We ran HSE06+D3 on C₂Br₆Zn [#14] (pressure: 2 GPa) and found that its V/N is 26.3 Å³ per atom.
We ran DFT-PBEsol on YPdAu₄ [#216] and found that its V/N is 18.5 Å³ per atom.
When Ba₄O₃ [#166] (pressure: 2 GPa) is calculated with DFT-r2SCAN, the V/N is 25.1 Å³ per atom.
When Pd₂AgSb [#123] is calculated with PET-OMat-S (machine-learned potential) (remark: doubtful: it relaxed to a cell whose proportions differ from the given one's by over 8%), the V/N is 17.6 Å³ per atom.
When Fe₃CoPdIr [#156] is calculated with DFT (LDA), the V/N is 11.9 Å³ per atom.
When C₄H₉N₇ [#11] is calculated with r²SCAN+D3(BJ), the V/N is 8.8 Å³ per atom. Experimentally, it has a volume of 9.42 Å³/atom (273 K, diffraction).
When C7BrF4N [Pna21] is calculated with rVV10, the V/N is 13.7 Å³ per atom. Experiment gives C7BrF4N (Pna21) a volume of 14.34 Å³/atom (180 K, diffraction).
We ran CHGNet 0.3.0 (machine-learned potential) on VFe₅S₈ [#6] and found that its V/N is 16.1 Å³ per atom.
We ran SevenNet-l3i5 (machine-learned potential) on Sr₂RhZn [#11] and found that its V/N is 28.9 Å³ per atom.
When ordered Zr₀.₂₅Ti₀.₇₅Se₂ [#166] is calculated with HSE06+D3(BJ), the V/N is 21.9 Å³ per atom.
When Ni₅AuIn₉ [#157] is calculated with r²SCAN+rVV10, the V/N is 18.1 Å³ per atom.
We ran DFT-HSE06 on Hf₃Cu [#123] and found that its V/N is 19.9 Å³ per atom.
We ran DFT-PBEsol on AgMnF₃ [#221] and found that its V/N is 13.6 Å³ per atom.
We ran PET-OMAD-S (machine-learned potential) on MgPb₂Sn₂Te₅ [#160] and found that its V/N is 30.9 Å³ per atom.
When inverse spinel Mg₂TiO₄ [#74] (under biaxial strain of -3% in the (010) plane) is calculated with rigid-ion Morse (force field), the V/N is 10.6 Å³ per atom.
We ran rVV10 on C5H5NO3 [Pnma] (at 4 GPa) and found that its V/N is 8.3 Å³ per atom. Experimentally, C5H5NO3 (Pnma) at ambient pressure has a volume of 10.29 Å³/atom (293 K, diffraction).